MgNiO2 (space group C2/m, #12) | HSEsol (remark: not the ground state) | largest local spin magnetic moment μ_spin 1.699 μ_B
Ca3NiO4F (space group I4/mcm, #140) | PBE+U | largest local spin magnetic moment μ_spin 2.040 μ_B
chromium nitride (space group I4/mmm, #139), strained +0.75% in shear between [110] and [001] | DFT-LDA | largest local spin magnetic moment μ_spin 1.919 μ_B; vs expt.: unstrained CrN (orthorhombic antiferromagnetic, Pnma): ordered moment = 2.36 μB (for Cr, neutron diffraction)
Sn2VMn3O8 (space group C2/m, #12) | r2SCAN meta-GGA | largest local spin magnetic moment μ_spin 4.520 μ_B